Calculated properties

| crystal | symmetry | system | experiment | functional | result |
|---|---|---|---|---|---|
| SnMgO2 | Ama2, #40 | - | - | DFT-LDA | calculated largest gap near EF 2.009 eV; calculated E_LUMO − E_HOMO 2.009 eV |
| ZnBa2AsSb | P2_1/m, #11 | - | - | MGGAC | calculated largest gap near EF 0.903 eV; calculated E_LUMO − E_HOMO 0.903 eV |
| ZnSr2TeO6 | C2/m, #12 | nitrogen-on-oxygen substitution (NO) (5-fold site), 1/24 substitution | undoped ZnSr2TeO6 (C2/m): band gap = 4.14 eV (powder, 298 K, diffuse reflectance) | revM11 | calculated largest gap near EF 8.237 eV; calculated E_LUMO − E_HOMO 8.237 eV; net magnetic moment of the simulation cell (spin only) 1 μ_B; largest single-site spin moment (m_max) 0.575 μ_B |
| Zr3N4 | R-3m, #166 | neutral nitrogen vacancy (VN) (4-fold site), cell size N_atoms = 28 | undoped Zr3N4 (cubic Th3P4 type, I-43d): band gap = 1.6 eV (direct; spectroscopy combined with theory, soft X-ray spectroscopy) | r2SCAN meta-GGA | calculated largest gap near EF 0.766 eV; calculated E_LUMO − E_HOMO 0.000 eV |
| alpha-cristobalite GeO2 | P41212 | Li substituting for Ge, 1 in 8 | undoped GeO2 (rutile, P42/mnm): band gap = 4.6 eV | PBEsol+D3 | calculated largest gap near EF 2.962 eV; calculated E_LUMO − E_HOMO 0.000 eV |
| CaMgPO4F | C2/c | neutral Ca-on-Mg antisite, 32-atom cell | - | HISS | calculated largest gap near EF 8.891 eV; calculated E_LUMO − E_HOMO 8.891 eV |
| TiS3 | P21/m | Al substituting for S (site 2 of 3), 1 in 24 | TiS3 (P21/m): optical gap = 1.07 eV (at an unstated temperature, from the photocurrent's spectrum, on interconnected ribbons) | vdW-DF2 | calculated largest gap near EF 0.268 eV; calculated E_LUMO − E_HOMO 0.000 eV |
| MgHgSe2 | Pna21 | - | - | vdW-DF2 | calculated largest gap near EF 0.698 eV; calculated E_LUMO − E_HOMO 0.698 eV |
| TlKS | P2_1/m, #11 | neutral thallium-on-potassium antisite defect (TlK), cell size N_atoms = 36 | - | DD-RSH-CAM | calculated largest gap near EF 2.804 eV; calculated E_LUMO − E_HOMO 2.804 eV |
| YRb2CsI6 | R3, #146 | bromine-on-iodine substitution (BrI) (site 1 of 2), 1/18 substitution | - | MS-B86bl | calculated largest gap near EF 4.051 eV; calculated E_LUMO − E_HOMO 4.051 eV |
| AlGa2As3 | C222_1, #20 | indium-on-gallium substitution (InGa) (site 1 of 2), 1/8 substitution | - | M06-SX | calculated largest gap near EF 1.842 eV; calculated E_LUMO − E_HOMO 1.842 eV |
| In4AlP2Sb3 | P1 | neutral H interstitial, 30-atom cell | - | r2SCAN meta-GGA | calculated largest gap near EF 0.501 eV; calculated E_LUMO − E_HOMO 0.000 eV |
| CaMgF4 | C2/c | neutral Ca vacancy, 24-atom cell | - | r²SCAN+D3(BJ) | calculated largest gap near EF 6.695 eV; calculated E_LUMO − E_HOMO 0.041 eV |
| NbAlO4 | I4_1md, #109 | mercury-on-aluminum substitution (HgAl), 1/6 substitution | - | HSE06 hybrid DFT | calculated largest gap near EF 2.845 eV |
| CdMg3CsAs3 | Pmm2, #25 | - | - | GW (G₀W₀@r²SCAN) | calculated largest gap near EF 1.702 eV; calculated E_LUMO − E_HOMO 1.702 eV |
| SiSSe | C2/m, #12 | - | - | GW (G₀W₀@r²SCAN) | calculated largest gap near EF 4.207 eV; calculated E_LUMO − E_HOMO 4.207 eV |
| Sn2Zr2S7Se | Pm, #6 | neutral sulfur vacancy (VS) (site 5 of 5), cell size N_atoms = 24 | - | B3LYP | calculated largest gap near EF 1.457 eV; calculated E_LUMO − E_HOMO 1.457 eV |
| AgYSSe | Cmm2, #35 | - | - | TM | calculated largest gap near EF 1.074 eV; calculated E_LUMO − E_HOMO 1.074 eV |
| Pb3Zn2S5 | Cm | - | - | HSE06 hybrid DFT | calculated largest gap near EF 1.483 eV; calculated E_LUMO − E_HOMO 1.483 eV |
| Al5In3PAs7 | Pm, #6 | - | - | PBEsol+D3(BJ) | calculated largest gap near EF 0.939 eV; calculated E_LUMO − E_HOMO 0.939 eV |
| Ge8S3SeTe4 | P1 | - | - | HISS | calculated largest gap near EF 0.881 eV; calculated E_LUMO − E_HOMO 0.881 eV |
| HfMnF6 | Fm-3m, #225 | neutral manganese vacancy (VMn), cell size N_atoms = 32 | - | r2SCAN meta-GGA | calculated largest gap near EF 2.799 eV; calculated E_LUMO − E_HOMO 0.000 eV |
| GaIn5TeSe5 | P3m1, #156 | aluminum-on-gallium substitution (AlGa), 1/4 substitution | - | HSE06+D3(BJ) | calculated largest gap near EF 0.958 eV; calculated E_LUMO − E_HOMO 0.958 eV |
| ZrV2O7 | Pa-3 | - | optical gap = 2.05 eV (ceramic, 298 K, UV-vis absorption) | N12-SX | calculated largest gap near EF 4.098 eV; calculated E_LUMO − E_HOMO 4.098 eV |